With WC, we obtain for AlN₄Ti₃ (Pm3̄m, No. 221) (on the lattice of Sc3AlN4) a magnetic moment of 0.00 μB per atom. With PBE+D3, we obtain for CuO₆Sn₂Zn (R3, No. 146) a magnetic moment of 0.10 μB per atom. With HSEsol, we obtain for olivine LiNiO₄P (remark: not the ground state) a magnetic moment of 0.29 μB per atom. Calculations on perovskite CoF₃K (Pm3̄m, No. 221) (on the lattice of KCrF3) with GGA-PBE yield a magnetic moment of 0.60 μB per atom. With GGA-PBEsol, we obtain for SrCeH6 (R-3m) (+2.25% shear strain between [0001] and [1-100]) a magnetic moment of 0.02 μB per atom. With GGA-PBE, we obtain for HfTiV2O8 (C222) a magnetic moment of 0.17 μB per atom. With PBE+U, we obtain for Ag₂Ni₂O₇Si₂ (Ama2, No. 40) a magnetic moment of 0.31 μB per atom. Calculations on Se₈SnVZr₂ (P3̄m1, No. 164) with vdW-DF-cx yield a magnetic moment of 0.09 μB per atom. Calculations on trirutile CoO₆Ta₂ (spins alternating (001) planes) with r²SCAN yield a magnetic moment of 0.00 μB per atom. With optB86b-vdW, we obtain for TiSTe (P-6m2) a magnetic moment of 0.04 μB per atom. With PBE+U, we obtain for CsRbMn2O3 (Pnma) a magnetic moment of 0.00 μB per atom. Calculations on MnS2 (Pnma) with GGA-PBE yield a magnetic moment of 0.00 μB per atom. With r²SCAN, we obtain for Co₂FePt (Pmm2, No. 25) (+2.4% uniaxial strain along [010]) a magnetic moment of 1.72 μB per atom. Calculations on FeNiPt₂ (P4/mmm, No. 123) with GGA-PBE (remark: not the ground state) yield a magnetic moment of 1.20 μB per atom. Calculations on beta-As₂Cu₂O₇ with HSE (remark: not the ground state) yield a magnetic moment of 0.18 μB per atom. Calculations on Cu2CoSiS4 (I-42m) (at 2.5 GPa) with TPSS yield a magnetic moment of 0.00 μB per atom. With HSE, we obtain for MoReS₄ (P6̄m2, No. 187) (at 1 GPa) a magnetic moment of 0.17 μB per atom. With GGA-PBE, we obtain for FeCo3S8 (R-3) (-1% biaxial strain in the (0001) plane) a magnetic moment of 0.24 μB per atom. With HSE, we obtain for BiFeO₆Sc₂ (Cm, No. 8) a magnetic moment of 0.50 μB per atom. Calculations on TaMn3B4O12 (R32) with r²SCAN yield a magnetic moment of 0.70 μB per atom. Calculations on Bi₂FeO₆Sc (R3, No. 146) (at 20 GPa) with GGA-PBEsol yield a magnetic moment of 0.10 μB per atom. Calculations on BaIrO₄Sr (I4mm, No. 107) with GGA-PBE (remark: doubtful) yield a magnetic moment of 0.03 μB per atom. Calculations on BCr₃W₃ (Fd3̄m, No. 227) with GGA-PBE yield a magnetic moment of 0.00 μB per atom. With GGA-PBEsol, we obtain for NbSe₈Ti₃ (Pm3̄m, No. 221) (at 4.5 GPa) (remark: doubtful) a magnetic moment of 0.22 μB per atom. Calculations on BaO₂RuSe (P4/mmm, No. 123) (at 15 GPa) with GGA-PBEsol (remark: doubtful) yield a magnetic moment of 0.27 μB per atom. With WC, we obtain for Fe6PtNi (P4/mmm) a magnetic moment of 2.11 μB per atom. With DFT-LDA, we obtain for GaSnV₆ (Pm3̄, No. 200) (spins alternating (111) planes) a magnetic moment of 0.00 μB per atom. When unstrained Cr2Te3 (P-31c) is measured, the net moment is 0.8 μB/atom (from magnetisation measurements). Calculations on Cr₂Te₃ (R3̄, No. 148) (+1.2% uniaxial strain along [0001]) with DFT-LDA yield a magnetic moment of 0.01 μB per atom. Calculations on MnFe2Co2 (Fmmm) (+2.25% biaxial strain in the (001) plane, other dimensions held) with GGA-PBEsol yield a magnetic moment of 2.10 μB per atom. Calculations on C₂Co₃Fe₃Mg₂ (P4mm, No. 99) (on the lattice of Fe3Co3Zn2C2) with GGA-PBE yield a magnetic moment of 0.49 μB per atom. With revPBE, we obtain for Ba2CaOsO6 (Fm-3m) (at 12 GPa) a magnetic moment of 0.19 μB per atom. Calculations on AgC₂FeO₆ (R3̄, No. 148) (-3% uniaxial strain along [0001], other dimensions held) with PBE0 (remark: not the ground state) yield a magnetic moment of 0.50 μB per atom.